β-Ga₂O₃ (space group C2/m), +1% uniaxial strain parallel to [010] | PET-MAD-S 1.6 (machine-learned potential) | cell volume per atom 10.6 Å^3/atom [measured: unstrained Ga2O3 (C2/m): volume = 10.44 Å³/atom (273 K, diffraction)]
Sr3CaHg8 (space group Cm) | r²SCAN | cell volume per atom 27.7 Å^3/atom